Simulation summary

1. ZrMn₆Sn₆ in P6/mmm, No. 191: r²SCAN site magnetic moment (max.) 3.63 μ_B, volume magnetization μ_0M 0.00 T, abs(P(E_F)) 0.00 %, magnetic energy difference ΔE = E_other − E_FM (lowest-energy other order) -25 meV per magnetic atom; vs experimental value: ordered moment = 2.11 μB (powder, for Mn, 2 K, neutron diffraction)
2. ZrMoN₂ in P4/mmm, No. 123, (100) face: r²SCAN (remark: perhaps lowered by a distortion) γ_surf 1.96 J/m2
3. YSc₅N₆ in C2/m, No. 12: r²SCAN modulus of elasticity in shear 156 GPa, Young's modulus E 373 GPa
4. Nb₃Be₂ in P4/mbm, No. 127: r²SCAN formation energy -0.15 eV/atom